compound  space group  expt.  theory  volume [Å³ per atom]
Li2LaIn  P63/mmc  -  r²SCAN  23.6
K2PtAt6  I4/mmm  -  r2SCAN+rVV10  40.4
Nb2O5  I41/amd  Nb2O5 (C2/c): volume 11.91 Å³/atom (diffraction)  r²SCAN  13.8
LiBe2F5  Ccc2  -  r2SCAN+rVV10  11.8
Lu3SiC  Pm-3m  -  r²SCAN  19.9
HfReSi  P-62m  -  r²SCAN  15.7
zircon-type LuVO4  -  volume 12.80 Å³/atom (298 K, diffraction)  r2SCAN+rVV10  12.6
K3(BH4)Cl2  I-4m2  -  r2SCAN+rVV10  19.2
WSb2O6  P21/c  WSb2O6 (P-1): volume 14.04 Å³/atom (295 K, diffraction)  r2SCAN+rVV10  13.7
HgAlCl4  P-1  -  r2SCAN+rVV10  26.4
LaBr  R-3m  -  r2SCAN+rVV10  28.2
Hf2TlS  P-6m2  -  r²SCAN  20.0
GaHTe  Cmc21  -  r2SCAN+D4  22.1
RbAuSe  Cmcm  volume 31.76 Å³/atom (diffraction)  r2SCAN+rVV10  31.3
KYTe2  R-3m  -  HSE  35.7
In2Ga4O9  C2/c  -  r²SCAN  10.6
RaGe2Br6  P4/mmm  -  r2SCAN+rVV10  35.9
ScInTe2  R-3m  -  r²SCAN  30.8
ordered W0.5Mo0.5Se0.5S1.5  P3m1  -  r2SCAN+D4  20.5
cubic NaTaO3  Pm-3m  volume 12.15 Å³/atom (diffraction)  rev-vdW-DF2  12.4
Zn3In2Ge3N8  Pc  -  r²SCAN  12.3
CaTl2Sn  P4/mmm  -  r²SCAN  27.8
CuInSi4As4  P1  -  HSE  21.9
Li6B2H  P-6m2  -  GGA-PBE  13.9